{"formula": "orthorhombic Rb2CuVS4", "sg": "Fddd", "case": "(010) surface, 9.9-Å-thick slab", "xc": "DFT (r2SCAN)", "ionization energy [eV]": 4.44}
{"formula": "tetragonal YNbSn", "sg": "P4/nmm", "case": "(100) surface, 10.4-Å-thick slab", "xc": "hybrid DFT (HSE06)", "remark": "doubtful: it includes the strain energy of another functional's geometry", "surface energy [J/m²]": 1.54}
{"formula": "hexagonal V4C2PS", "sg": "P-6m2", "xc": "DFT (r2SCAN)", "lowest optical phonon at the zone centre (negative if imaginary) [cm⁻¹]": 140.3}
{"formula": "monoclinic Zr2IrZn", "sg": "P21/m", "case": "(100) surface, 10.1-Å-thick slab", "xc": "DFT (PBEsol)", "surface energy [J/m²]": 1.67}
{"formula": "K2NiO2", "sg": "I4/mmm", "xc": "PET-OMat-S (machine-learned potential)", "volume [Å³ per atom]": 20.6, "measured": "volume 20.06 Å³/atom (diffraction)"}
{"formula": "rhombohedral Ni3Ge2", "sg": "R-3m", "xc": "hybrid DFT (HSE06)", "remark": "doubtful: it includes the strain energy of another functional's geometry", "formation energy [eV per atom]": -0.30}
{"formula": "tetragonal HfCu4Zn4", "sg": "I4/mmm", "case": "point defect Li_Zn, 1 in every 12 substituted", "xc": "DFT (LDA)", "remark": "doubtful: it includes the strain energy of another functional's geometry", "substitution energy [eV]": -0.10}
{"formula": "hexagonal Ru3Ir", "sg": "P63/mmc", "case": "(10-10) surface, 9.3-Å-thick slab", "xc": "DFT (PBEsol)", "work function [eV]": 5.17}
{"formula": "tetragonal Pt9In2Bi", "sg": "P4/mmm", "case": "point defect Sb_Bi, 1 in every 4 substituted", "xc": "hybrid DFT (HSE06)", "substitution energy [eV]": -0.70}
{"formula": "Y2ScZn", "sg": "P4mm", "case": "Lu substituting for Y (next to 1 Sc, 8 Y and 4 Zn), 1 in 16", "xc": "DFT (r2SCAN)", "substitution energy [eV]": 0.02}
{"formula": "orthorhombic Ca3Pt2Au", "sg": "Cmmm", "case": "(100) surface, 7.4-Å-thick slab", "xc": "DFT (PBEsol)", "computed band gap [eV]": 0.00}
{"formula": "Ca2AsH", "sg": "Cmcm", "xc": "DD-RSH-CAM", "computed widest gap near the Fermi level [eV]": 1.967, "computed gap between filled and empty levels [eV]": 1.967}
{"formula": "monoclinic Cs2KNaAu2As2", "sg": "Pm", "xc": "hybrid DFT (HSE06)", "density [g/cm³]": 5.276, "mean distance to the nearest neighbour [Å]": 2.946, "lattice constant a [Å]": 6.177, "lattice constant b [Å]": 6.567, "lattice constant c [Å]": 6.949, "β of the conventional cell [°]": 103.3}
{"formula": "hexagonal Fe6AlGe", "sg": "P-6m2", "case": "neutral point defect V_Fe (site 1 of 2), supercell size: 24 atoms", "xc": "DFT (r2SCAN)", "density of states within about 0.4 eV of the Fermi level [states/eV per atom]": 0.603, "spin polarisation near the Fermi level [%]": -41.16, "net spin moment of the cell [μB]": 43.25, "largest spin moment on one atom [μB]": 2.752}
{"formula": "Mo3S5Te", "case": "neutral Mo vacancy (next to 5 S and 1 Te) in a sheet, 27-atom cell", "xc": "MS0", "remark": "doubtful", "ionization energy [eV]": 5.06}
{"formula": "monoclinic SiS2", "sg": "P21/c", "case": "point defect Ga_Si, 1 in every 12 substituted", "xc": "HISS", "computed widest gap near the Fermi level [eV]": 3.774, "computed gap between filled and empty levels [eV]": 0.483, "net spin moment of the cell [μB]": 1, "largest spin moment on one atom [μB]": 0.476}
{"formula": "tetragonal Ir2Rh", "sg": "I41/amd", "case": "(001) surface, 5.7-Å-thick slab", "xc": "optB88-vdW", "computed band gap [eV]": 0.00}
{"formula": "Ba2Pt3AgSn4", "sg": "P-4m2", "case": "neutral Sn-on-Pt antisite (5-fold site), 30-atom cell", "xc": "HISS", "density of states within about 0.4 eV of the Fermi level [states/eV per atom]": 0.391}
{"formula": "tetragonal MnCoNi2", "sg": "P4/mmm", "xc": "DFT (PBEsol)", "formation energy [eV per atom]": -0.02}
{"formula": "hexagonal MgNi6P4", "sg": "P-6m2", "xc": "r2SCAN-L", "remark": "doubtful: it includes the strain energy of another functional's geometry", "formation energy [eV per atom]": -0.49}
{"formula": "trigonal W3VS5Se3", "sg": "P3m1", "case": "neutral point defect S_Se (site 3 of 3), supercell size: 36 atoms", "xc": "rVV10", "density of states within about 0.4 eV of the Fermi level [states/eV per atom]": 0.163, "spin polarisation near the Fermi level [%]": -26.06, "net spin moment of the cell [μB]": 2.644, "largest spin moment on one atom [μB]": 0.800}
{"formula": "rhombohedral Al6C3N2", "sg": "R-3m", "case": "point defect Si_Al (next to 1 C and 3 N), 1 in every 24 substituted", "xc": "r2SCAN+D3(BJ)", "remark": "doubtful", "net spin moment of the cell [μB]": 0.125, "largest spin moment on one atom [μB]": 0.004}
{"formula": "CeRuAsO", "sg": "P4/nmm", "case": "(101) surface, 7.2 Å film", "xc": "DFT (PBEsol)", "spin polarisation near the Fermi level [%]": 69.59, "largest spin moment on one atom [μB]": 0.462}
{"formula": "tetragonal Ti3Ag2", "sg": "I4/mmm", "case": "neutral point defect V_Ti (next to 8 Ti), supercell size: 25 atoms", "xc": "optB88-vdW", "density of states within about 0.4 eV of the Fermi level [states/eV per atom]": 1.011}
{"formula": "tetragonal SrHfO3", "sg": "I4/mcm", "case": "point defect Ta_Hf, 25% Ta doping", "xc": "hybrid DFT (HSE06)", "remark": "doubtful: the k-mesh, or the interpolation on it, may be too coarse", "net spin moment of the cell [μB]": 0.000, "largest spin moment on one atom [μB]": 0.000}
{"formula": "monoclinic Ca3Mg7Ag4", "sg": "C2/m", "case": "neutral point defect V_Ca (14-fold site), supercell size: 42 atoms", "xc": "hybrid DFT (HSE06)", "density of states within about 0.4 eV of the Fermi level [states/eV per atom]": 0.444}
{"formula": "rhombohedral Cd6ZnS4Se3", "sg": "R3m", "case": "point defect Sb_S (site 3 of 4), 1 in every 12 substituted", "xc": "DFT (r2SCAN)", "lattice constant a [Å]": 4.186, "lattice constant c [Å]": 72.97, "mean distance from the doped site to its 4 nearest neighbours [Å]": 2.764, "change in volume per atom [%]": 1.593}
{"formula": "Cu2HgSnTe4", "sg": "I-42m", "case": "P substituting for Hg, 1 in 4", "xc": "DFT (r2SCAN)", "substitution energy [eV]": 2.16}
{"formula": "tetragonal In2CuMnS4", "sg": "I-42m", "xc": "DFT (LDA)", "density of states within about 0.4 eV of the Fermi level [states/eV per atom]": 0.364, "spin polarisation near the Fermi level [%]": -46.64, "largest spin moment on one atom [μB]": 4.388}
{"formula": "Ge2AlTaO6", "case": "point defect Cu_Ge in a sheet, 1 in every 6 substituted", "xc": "DFT (r2SCAN)", "substitution energy [eV]": 2.30}
{"formula": "trigonal K2AgCoH6", "sg": "P-3m1", "case": "(11-20) surface, 8.4-Å-thick slab", "xc": "hybrid DFT (HSE06)", "electron affinity [eV]": 1.88}
{"formula": "monoclinic Ba2In2O5", "sg": "C2/c", "case": "neutral point defect V_Ba (site 2 of 2), pure-element reservoirs, 36-atom supercell", "xc": "PET-OMat-S (machine-learned potential)", "formation energy [eV]": 7.74}